Crystal & Space group & Case & Theory & Remark & Result & measured \\
\hline
Sc2CoIn & P4/mmm, No. 123 & (001) surface & r2SCAN meta-GGA & on the Sc side of (001), O next to Sc, H to Co and Sc & energy of H2O's fragments side by side in r2SCAN -3.02 eV & - \\
BaAs2S4 & P21/c, No. 14 & - & HSEsol & - & formation energy -0.8 eV per atom & - \\
SrZn4Ge3 & P4/mmm, No. 123 & - & r2SCAN meta-GGA & - & density 6.12 g/cm³; energy above competing phases 42 meV/atom; cohesive energy 2.66 eV/atom; states at Fermi level 0.21 per eV per atom & - \\
NiMn2N2 & I4/mmm, No. 139 & (110) surface & r2SCAN meta-GGA & on (110), O next to Mn, H to N & energy of H2O's fragments side by side in r2SCAN -0.42 eV & - \\
boron subphosphide (B6P) & R-3m, No. 166 & - & G0W0@r2SCAN & - & computed band gap by G0W0 3.36 eV & band gap = 3.3 eV (300 K, indirect) \\
Fe5Ga2Si & C2/m, No. 12 & - & r2SCAN meta-GGA & - & net magnetic moment 1.6 μB per atom & - \\
Ca3CuAg & Pmc21, No. 26 & (100) surface & r2SCAN+rVV10 & - & surface energy 0.8 J/m² & - \\
lutetium pyrogermanate (Lu2Ge2O7) & C2/m, No. 12 & antisite lutetium on the germanium sublattice & the study of a defect in DD-RSH-CAM (with r2SCAN's lattice and size correction) & - & defect's donor level by DD-RSH-CAM, below the conduction-band bottom 5.03 eV; defect's acceptor level by DD-RSH-CAM, above the valence-band top 2.79 eV; defect's deepest level by DD-RSH-CAM, from the nearer band edge 2.79 eV & - \\
MgIrB & Pnma, No. 62 & - & r2SCAN+rVV10 & - & density 10.18 g/cm³; energy above competing phases 99 meV/atom; cohesive energy 5.61 eV/atom; states at Fermi level 0.26 per eV per atom & - \\
dithallium tritelluride (Tl2Te3) & C2/c, No. 15 & - & r2SCAN+rVV10 & - & shear modulus 11 GPa; Young's modulus 28 GPa & - \\
UFeB4 & Pbam, No. 55 & - & r2SCAN+rVV10 & - & volume 10 Å³ per atom & - \\
Ca3In2Cl8 & R-3m, No. 166 & - & r2SCAN+rVV10 & - & formation energy -2.2 eV per atom & - \\
Sr3PrMg8(PO4)8 & P1 & - & DFT (PBEsol) & - & formation energy -2.7 eV per atom & - \\
copper germanium telluride (Cu2GeTe3) & Cc, No. 9 & - & r2SCAN+rVV10 & - & formation energy -0.1 eV per atom & Cu2GeTe3 (phase not stated): formation enthalpy = -92 kJ/mol, or -0.159 eV/atom (298 K, EMF) \\
HoPdSn & P-62m & - & r2SCAN meta-GGA & - & formation energy -1.0 eV per atom & - \\
ScIn2 & Cmmm, No. 65 & (010) surface & r2SCAN meta-GGA & on (010), next to Sc & energy of H2O's fragments side by side in r2SCAN -1.42 eV & - \\
Ti3SnN2 & P63/mmc & (10-10) surface & r2SCAN meta-GGA & - & work function 3.4 eV & - \\
AlAsSe3 & Cmc21, No. 36 & - & rev-vdW-DF2 & - & formation energy -0.5 eV per atom & - \\
AgMoO2(PO4) & P21/c & - & HSE06 hybrid DFT & - & computed least direct gap 3.36 eV & - \\
Sr3Pb2MgO8 & Pm, No. 6 & neutral vacant lead site, under lead-rich conditions & r2SCAN meta-GGA & - & formation energy 6.5 eV & - \\
Ni9O10 & P-1, No. 2 & - & r2SCAN meta-GGA & - & volume 9 Å³ per atom & - \\
barium indate (Ba2In2O5) & Pbam, No. 55 & - & HSE06 hybrid DFT & - & computed band gap 2.3 eV & Ba2In2O5 (Ima2): optical gap = 2.94 eV (at an unstated temperature, by diffuse reflectance spectroscopy, on a polycrystal) \\
Cu2CdSnTe3Se & Cm, No. 8 & (001) surface & r2SCAN meta-GGA & may be polar & surface energy 0.6 J/m² & - \\
MnFe14Al & Cmmm, No. 65 & - & r2SCAN meta-GGA & - & elongation of the equilibrium shape 1.016; flatness of the equilibrium shape 1.02; mean surface energy of the equilibrium shape 2.35 J/m²; formation energy of a 5 nm particle 0.202 eV per atom; sphericity of the equilibrium shape 0.97 & - \\
Sb3Se2 & C2/m & - & r2SCAN+D4 & - & bulk modulus 27 GPa & - \\
Mg2As2O7·2H2O & P21/c, No. 14 & beryllium in an interstitial position & r2SCAN meta-GGA & with the framework broken & binding energy of one added Be atom 2.19 eV & - \\
Cd5TeSe4 & P3m1 & interstitial Ag & r2SCAN+rVV10 & - & volume that one added Ag atom takes up 15.1 Å³; change of the cell's net moment with one Ag atom added 0.00 μB & - \\
Sr2Zr7O16 & R-3, No. 148 & - & r2SCAN meta-GGA & - & volume 13 Å³ per atom & - \\
SrRu2Sb2 & I4/mmm, No. 139 & - & DFT (PBEsol) & - & volume 22 Å³ per atom & - \\
MgZn4S5 & P3m1, No. 156 & - & r2SCAN meta-GGA & - & density 3.67 g/cm³; energy above competing phases 16 meV/atom; cohesive energy 3.33 eV/atom & - \\
HfZr15O32 & P1, No. 1 & - & r2SCAN0 & - & density 6.41 g/cm³; energy above competing phases 12 meV/atom & - \\
scheelite-type lutetium orthovanadate & I41/a, No. 88 & - & HSE06 hybrid DFT & - & volume 11 Å³ per atom & LuVO4 (I41/amd): volume = 12.80 Å³/atom (298 K, diffraction) \\